Compound  Space group  System  observed  Functional  Remark  Result
Al2 In1 P3  P6$_{3}$22  -  -  PET-OMat-S (machine-learned potential)  -  ΔH$_{f}$ -0.14 eV atom⁻¹
Ca2LaY  P4mm  -  -  WC  -  atomic volume 36.1 Å³ per atom
Al1 Dy1 Mg1 Pb2  P3m1  -  -  LDA (VWN)  -  N(E) within ~0.2 eV of E$_{F}$ 3.648 states/eV per atom; spin polarization near the Fermi level -95.64 %; maximum local spin moment 4.610 μ_B
C1 Ge2 Pb2 Si1  P3m1  -  -  r2SCAN meta-GGA  doubtful: two programs disagree under PBEsol  energy of mixing ΔE$_{mix}$ (reference states: Pb$_{2}$SiGe$_{3}$ and Pb$_{2}$SiC$_{3}$, both in space group P3m1) 66.04 meV atom⁻¹
Bi2 Nb1 Ti3 V2  I4mm  -  -  DFT (PBEsol)  -  atomic volume 17.5 Å³ per atom
Pd2 W1  Immm  -  -  r²SCAN-L  -  atomic volume 15.1 Å³ per atom
AlB2N3  P3m1  at 2.5 GPa  -  r2SCAN meta-GGA  -  calculated band gap 3.66 eV
Hf1 O6 Si1 Sn2  R3  (0001) biaxial strain, ε$_{∥}$ = -3%, ε$_{⊥}$ = 0  -  evGW0@r²SCAN  -  calculated direct band gap 4.505 eV
Mg2CdZnO4  Cm  +1% biaxial strain in the (001) plane  -  r²SCAN+D3(BJ)-ATM  -  atomic volume 12.9 Å³ per atom
Zr2AgZn  Pmm2  -  -  HSE06 hybrid DFT  -  calculated band gap 0.00 eV
In2GaP3  I-4m2  -  -  SCAN  -  calculated band gap 1.14 eV
C3 Nb1 Ta1 Ti2  R3m  -  -  PET-MAD-S 1.6 (machine-learned potential)  -  atomic volume 12.0 Å³ per atom
Cl4 S3 Se1 Zn4  P1  -  -  DFT (PBEsol)  -  atomic volume 22.4 Å³ per atom
BaYZnAg3  Cc  -  -  PET-OMat-S (machine-learned potential)  doubtful: the cell and its end members may not have kept one structure  energy of mixing ΔE$_{mix}$ (reference states: BaYZn$_{4}$ and BaYAg$_{4}$, both in space group Immm) -3.009 meV atom⁻¹
Au4 Cd1 Sc1  F$\bar{4}$3m  -  -  HSE06 hybrid DFT  -  frequency of the lowest Γ-point optical mode (negative values denote imaginary frequencies) -40.41 1/cm
Co1 Pd1 Ti4  Cmmm  -  -  r2SCAN meta-GGA  without LO-TO splitting  highest phonon wavenumber at q = 0 (without LO–TO splitting) 324 1/cm
Ga1 Ta2  I4/mmm  -  -  RPA@r²SCAN  -  ΔH$_{f}$ -0.17 eV atom⁻¹
GaAlSb2  C2/m  -  -  PET-OMat-S+D3(BJ) (machine-learned potential)  -  frequency of the lowest Γ-point optical mode (negative values denote imaginary frequencies) 30.54 1/cm; average lattice thermal conductivity at room temperature 11.80 W/mK; average κ$_{L}$ at room temperature (isotopically pure) 11.97 W/mK
Ag2 Cu1 Ni1  P4/mmm  -  -  PET-OMat-S (machine-learned potential)  -  frequency of the lowest Γ-point optical mode (negative values denote imaginary frequencies) 98.12 1/cm
Co2 Si1  Fm$\bar{3}$m  -  Co2 Si1 (Pnma): formation enthalpy -123 kJ/mol, or -0.425 eV per atom (give or take 0.021, at 298 K, by Knudsen effusion mass spectrometry)  TM  -  ΔH$_{f}$ -0.18 eV atom⁻¹
C1 Ge4 Sn3  P3m1  under 6 GPa  -  GFN1-xTB (tight binding)  -  atomic volume 21.8 Å³ per atom
As2 B2 Ba1 O7  R32  -  -  DFT-LDA  -  calculated direct band gap 4.147 eV
As1 La1 O1 Zn1  R$\bar{3}$m  -  As1 La1 O1 Zn1 (tetragonal ZrCuSiAs-type, P4/nmm): band gap 1.5 eV (quoted from earlier work)  HSE06 hybrid DFT  -  calculated direct band gap 1.691 eV
O3 Si1 Tl1  P$\bar{3}$1m  -  -  DFT (PBEsol)  -  N(E) within ~0.2 eV of E$_{F}$ 0.059 states/eV per atom; Hill-averaged shear modulus G$_{H}$ 36.63 GPa; polycrystalline Young's modulus (Hill) 97.61 GPa; c$_{11}$ 170.2 GPa; c$_{12}$ 79.74 GPa; c$_{13}$ 61.28 GPa